Computed values

PET-OMat-S (machine-learned potential) gives Ni₄GeSi₃ [Pm, no. 6] an energy of formation of -0.42 eV/atom.
rev-vdW-DF2 gives hafnium titanium tin sulfide (Hf₄TiSnS₁₂) [P-1, no. 2] an energy of formation of -1.44 eV/atom.
PET-MAD-S 1.6 (machine-learned potential) predicts that indium gallium antimonide (In₃GaSb₄) [Cm, no. 8] has an energy of formation of -0.23 eV/atom.
DFT-PBE predicts that Co4PdPtNi8 [P2/m] has an energy of formation of 0.05 eV/atom.
DFT-PBEsol predicts that MgZnSiO₄ [Imma, no. 74] has an energy of formation of -2.55 eV/atom.
DFT-PBE predicts that orthorhombic PtSi [Pnma, no. 62] has an energy of formation of -0.64 eV/atom. In the lab, PtSi (Pnma) shows a formation enthalpy of -120 kJ/mol, or -0.62 eV/atom (298.15 K).
DFT-PBE predicts that strontium copper nitride (SrCu₂N₂) [P2/m, no. 10] has an energy of formation of 0.20 eV/atom.
DFT (r2SCAN) gives AgAuCu2In8 [P422] an energy of formation of -0.07 eV/atom.